Computed values

## ordered Mg₀.₅Zn₀.₅Se (space group P3m1), +0.75% uniaxial strain parallel to [0001]
PBEsol results
volume per atom: 24.3 Å³/atom

## K₂AgFeF₆ (space group Fm3̄m)
PBEsol results
volume per atom: 15.7 Å³/atom

## ordered Hf₀.₂₅Zr₀.₅Ti₀.₂₅O₂ (space group P4̄2m), ε_biax = +0.75% in the (001) plane
PET-OMat-S+D3(BJ) (machine-learned potential) results
volume per atom: 11.0 Å³/atom

## PbTiO₂Se (space group P4mm)
PBEsol results
volume per atom: 17.4 Å³/atom

## CoPd₃Ge₂Si₂ (space group Pm)
optB88-vdW results
volume per atom: 15.3 Å³/atom

## V2O3 (space group Pnma)
SevenNet-0 (machine-learned potential) results
volume per atom: 9.9 Å³/atom
measured: V2O3 (R-3c): volume 9.88 Å³/atom (diffraction)

## magnesium titanate (space group P4mm), pressurized to 10 GPa
PBE+U results
volume per atom: 11.5 Å³/atom
measured: MgTiO3 (R-3) at ambient pressure: volume 10.25 Å³/atom (diffraction)

## InGaAlP₃ (space group P3m1), ε_biax = -2% in the (0001) plane
PET-OMat-S (machine-learned potential) results
volume per atom: 22.0 Å³/atom